ordered In0.5Al0.5Sb (space group R3m), +1.5% biaxial strain in the (0001) plane; MACE-MPA-0 (machine-learned potential); cell volume per atom 33.6 Å³ per atom
FePtNi2 (space group Pmm2); EAM (force field); cell volume per atom 11.7 Å³ per atom
CaMnSi (space group P4/nmm), +1.5% uniaxial strain along [001]; PBE; cell volume per atom 20.2 Å³ per atom [measured: unstrained CaMnSi (P4/nmm): volume = 20.82 Å³/atom (diffraction)]
Al4PSb3 (space group Pmm2), +1% biaxial strain in the (001) plane; PBEsol; cell volume per atom 27.1 Å³ per atom
ThPt2Ge2 (space group P4/nmm), +2% biaxial strain in the (001) plane; PET-OMat-S (machine-learned potential); cell volume per atom 19.6 Å³ per atom
zinc-blende aluminum nitride; PBE+D3(BJ); cell volume per atom 10.4 Å³ per atom [measured: AlN (P63mc): volume = 10.43 Å³/atom (diffraction)]
ordered HgSe0.5Te0.5 (space group R3m), at 3 GPa; PET-OMAD-S (machine-learned potential); cell volume per atom 29.9 Å³ per atom
MgZn2O3 (space group Cc); PBEsol; cell volume per atom 11.9 Å³ per atom
KRbAl2Ge2O8 (space group P3); SevenNet-0 (machine-learned potential); cell volume per atom 16.3 Å³ per atom
Li2TlSe2 (space group I4/mmm); r²SCAN; cell volume per atom 22.1 Å³ per atom
Pd (space group Fm-3m); r²SCAN; cell volume per atom 14.9 Å³ per atom [measured: volume = 14.75 Å³/atom (diffraction)]
EuFe4B4 (space group P42/n); PBE+U; cell volume per atom 10.6 Å³ per atom